First-principles data

With PET-OMat-S (machine-learned potential), we obtain for Al₅Cu₂Ni₂Pt (P4mm) a bulk modulus of 142 GPa.

Calculations on LiH4PCO3 (P21/c) with r2SCAN+D3(BJ) yield a volume of 9.6 Å³ per atom. Experimentally, LiH4PCO3 (P21/c) has a volume of 9.95 Å³/atom (85 K, diffraction).

Calculations on AgLaO₂ (R3̄m) with hybrid DFT (HSE06) yield a theoretical band gap of 4.26 eV.

Calculations on C₂Ca (I4/mmm) ((110)-plane biaxial strain: -3.6%, cell clamped out of plane) with DFT (PBEsol) yield a hole mass (harmonic mean over directions) of 1.726 m_e, an energy relative to the unstrained cell of 28.93 meV/atom and a mean in-plane stress, positive in tension of -9.083 GPa.

Calculations on Au₂Li₇ (P3̄1m) with BEEF-vdW yield a density of states within about 0.2 eV of the Fermi level of 0.352 states/eV per atom.

Calculations on SbBTe (R-3m) with DFT (r2SCAN) yield a density of states within about 0.2 eV of the Fermi level of 0.389 states/eV per atom.

Calculations on AsLaNi (P6₃/mmc) (lattice fixed to that of LaNiSb) with hybrid DFT (HSE06) yield a theoretical band gap of 0.00 eV.

With DFT (PBEsol), we obtain for CrPt9Ag2 (P4/mmm) (spins ferromagnetic) a volume of 15.0 Å³ per atom.

Calculations on GeMn₂Se₄ (I4̄2m) with DFT (r2SCAN) (remark: doubtful: it relaxed to a cell whose proportions differ from the given one's by over 8%) yield a Poisson's ratio (Hill average) of 0.313, a longitudinal speed of sound in a polycrystal of 3.313 km/s, a transverse speed of sound in a polycrystal of 1.729 km/s and an elastic Debye temperature of 193.4 K.

With DFT (PBEsol), we obtain for PbTe₂Zn (P3m1) a hole mass (harmonic mean over directions) of 0.425 m_e.

With PET-MAD-S 1.6 (machine-learned potential), we obtain for Pb₄Po₃Te (Pm3̄m) a volume of 36.7 Å³ per atom.

With PET-MAD-S 1.6 (machine-learned potential), we obtain for B₂Co₂La (I4/mmm) (uniaxial strain ∥ [001]: -1.5%) a volume of 13.0 Å³ per atom.

With BEEF-vdW, we obtain for Co₃FeMn₄ (Pmmm) (remark: doubtful: it includes the strain energy of another functional's geometry) a formation energy of 0.01 eV per atom.

Calculations on C₂WZr₂ (P4/mbm) with PET-MAD-S 1.6 (machine-learned potential) yield a bulk modulus of 205 GPa.

Calculations on Pb₅SrTe₆ (C2/m) ((001)-plane biaxial strain: +3%, cell clamped out of plane) with DFT (PBEsol) yield a mean electron effective mass of 0.18 electron masses.

With DFT (r2SCAN), we obtain for CuNi₂Zr (I4/mmm) a volume of 13.3 Å³ per atom.

With optPBE-vdW, we obtain for Hf₂NbSn (Cmcm) a density of states within about 0.2 eV of the Fermi level of 0.808 states/eV per atom.

With hybrid DFT (HSE06), we obtain for RuSb₂U (P4/nmm) (remark: doubtful) a formation energy of -0.73 eV per atom.

With DFT (r2SCAN), we obtain for InAlSb2 (R3m) (+2% biaxial strain in the (0001) plane, other dimensions held) a hole mass (harmonic mean over directions) of 0.096 m_e, an energy relative to the unstrained cell of 9.291 meV/atom and a mean in-plane stress, positive in tension of 2.201 GPa.

Calculations on Al₃CuRu (I4mm) with PET-OMat-S (machine-learned potential) yield a volume of 13.8 Å³ per atom.

With DFT (r2SCAN), we obtain for CoMn₂Si (F4̄3m) a net magnetic moment of 2.12 μB per atom.

With DFT (r2SCAN), we obtain for PbZn5Te6 (P3m1) a mean electron effective mass of 0.68 electron masses.

With DFT (PBEsol), we obtain for AlGePtY (Cmcm) a volume of 19.0 Å³ per atom.

With PET-MAD-S 1.6 (machine-learned potential), we obtain for Al₂GeMgN₄ (I4̄2m) an elastic constant C44 of 174.6 GPa, a Poisson's ratio (Hill average) of 0.241, a longitudinal speed of sound in a polycrystal of 9.312 km/s, a transverse speed of sound in a polycrystal of 5.442 km/s and an elastic Debye temperature of 806.4 K.

With DFT (PBEsol), we obtain for CdCrF6 (R-3) (on the lattice of CdMoF6) a mean distance to the nearest neighbour of 1.881 Å and a mean distance from the Cr site to its 6 nearest neighbours of 1.830 Å.

Calculations on CaZrO3 (Amm2) (on the lattice of PbZrO3) with M05-2X yield a theoretical band gap of 8.08 eV.

Calculations on Ba5In (P4/mmm) (+2% uniaxial strain along [100], other dimensions held) with DFT (r2SCAN) yield a mean distance to the nearest neighbour of 4.006 Å, a shortest distance from In to its first shell of neighbours of 3.668 Å and a longest distance from In to its first shell of neighbours of 3.668 Å.

Calculations on Br₂Cl₄Ti₃ (P3m1) (lattice fixed to that of Zr₃Br₂Cl₄) with GW (G0W0@HSE06) yield a theoretical smallest direct gap of 0.968 eV.

With PET-OMat-S (machine-learned potential), we obtain for PdSe (Fm3̄m) (remark: doubtful: it includes the strain energy of another functional's geometry) a formation energy of -0.20 eV per atom.

With EV93, we obtain for FeNi₄Pd₄ (C2/m) a net magnetic moment of 0.79 μB per atom.

Calculations on Ag2In5 (C2/m) with DFT (PBEsol) yield a mean distance from the Ag site to its 6 nearest neighbours of 2.922 Å.

With hybrid DFT (HSE06), we obtain for BaAg2HfTeS2Se (P1) a theoretical smallest direct gap of 2.501 eV.